Computed values

orthorhombic InLaO₃ | HSE06, on the structure from r²SCAN | electronic permittivity in HSE06 4.22
TaRu2 (space group Pnma) | r2SCAN meta-GGA | magnetic moment 0.00 μB/atom
trigonal InAg₃Mg₂ (space group No. 164) | G0W0 from r²SCAN | lifetime of electrons at 2 eV by G0W0 18.3 fs | inelastic mean free path of electrons at 2 eV by G0W0 20.0 nm | inelastic mean free path of electrons at 5 eV by G0W0 3.9 nm | lifetime of holes at 2 eV by G0W0 11.0 fs | inelastic mean free path of holes at 2 eV by G0W0 12.1 nm
rhombohedral Ag₃NSeO₃ (space group No. 161) | r²SCAN's bands fitted to HSE06's (with spin-orbit coupling) | band gap of the bands used, in HSE06 with spin-orbit coupling 2.03 eV
triclinic Ag₃YSe₃ (space group No. 1) | r²SCAN+rVV10 | theoretical least direct gap 1.11 eV
rhombohedral SnCo₃Fe₄ (space group No. 166) | r2SCAN meta-GGA | density 8.46 g/cm³ | energy above competing phases 195 meV/atom | cohesive energy 4.48 eV/atom | states at Fermi level 0.69 per eV per atom
orthorhombic Be₄Ba₃Si₄B₄O₂₁ (space group No. 31) | r²SCAN, of the electrons alone, at long wavelengths | refractive index 1.721 | birefringence 0.011
alpha-MnTe (space group P63/mmc) | r²SCAN+U | shear modulus 23 GPa | Young's modulus 61 GPa [experiment: MnTe (F-43m): Young's modulus 34 GPa (film, nanoindentation on the)]
β-Sr2SiO4 (space group P21/c) | r2SCAN meta-GGA | theoretical band gap 5.41 eV
Rh2O3 (space group Pbcn) | r2SCAN meta-GGA | bulk modulus 263 GPa
Co3ZnSi2 (space group P4/mmm) | r2SCAN meta-GGA | bulk modulus 209 GPa
β-GaO₂H (space group No. 31) | HSE06 hybrid DFT | least vertical distance from the electrons' band to the next, near its edge, in HSE06, up to 5 eV 4.50 eV